Calculated properties

Experiment gives unstrained WSe2 (P63/mmc) a volume of 20.26 Å³/atom (diffraction). Within PBE+D3(BJ), 2H-WSe2 (uniaxial [11-20] strain of +2%) is found to have a volume of 20 Å³/atom.
H4CoO2BrCl in Cm (spins alternating (110) planes) was studied in LDA+U, where its volume equals 12 Å³/atom.
In experiments on Bi2Se3 (R-3m), the volume is 28.38 Å³/atom (diffraction). rhombohedral Bi2Se3 in R-3m was studied in PBE+D3(BJ), where its volume equals 28 Å³/atom.
Within r²SCAN+D3(BJ)-ATM, ordered In1.5Ga0.5O3 in No. 148 (R-3 ordered phase, 12% dissimilar pairs) is found to have a volume of 12 Å³/atom.
Within SevenNet-0 (machine-learned potential), Co9Fe in No. 187 is found to have a volume of 11 Å³/atom.
Within PET-OMAD-S (machine-learned potential), CdHgCs4Te2 in No. 166 (biaxial ε_∥ = -1%, (0001) plane) is found to have a volume of 42 Å³/atom.
HfTiZr2O8 in I-42m (+2% biaxial strain in the (100) plane) was studied in DFT-PBEsol, where its volume equals 11 Å³/atom.
SnBaF6 in No. 148 (biaxial ε_∥ = +0.75%, (0001) plane) was studied in DFT-PBE, where its volume equals 16 Å³/atom.
EuBaSi4 in No. 164 was studied in r²SCAN+rVV10, where its volume equals 23 Å³/atom.
Measurements on SnSe2 (P-3m1) find a volume of 25.64 Å³/atom (diffraction). Within DFT-PBE, SnSe2 in No. 122 is found to have a volume of 34 Å³/atom.
Ti3Co3Ge2Si in P-6 was studied in MACE-MPA-0 (machine-learned potential), where its volume equals 14 Å³/atom.
Within DFT-PBEsol, NbTa2Ti3C6 in No. 156 (biaxial ε_∥ = +2.4%, (0001) plane) is found to have a volume of 11 Å³/atom.
Within DFT-PBE, PdCoSi in No. 216 is found to have a volume of 14 Å³/atom.
Within MACE-MPA-0+D3(BJ) (machine-learned potential), ordered Hf0.5Zr0.5Cl4 in No. 3 (biaxial ε_∥ = -1%, (100) plane) is found to have a volume of 28 Å³/atom.
Within PET-MAD-S 1.6 (machine-learned potential), ZrScInC in P-6m2 (-3% biaxial strain in the (10-10) plane) is found to have a volume of 18 Å³/atom.
As measured, AlTa3C2 (P63/mmc) has a volume of 13.32 Å³/atom (293 K, diffraction). AlTa3C2 MAX phase was studied in DFT-PBE, where its volume equals 13 Å³/atom.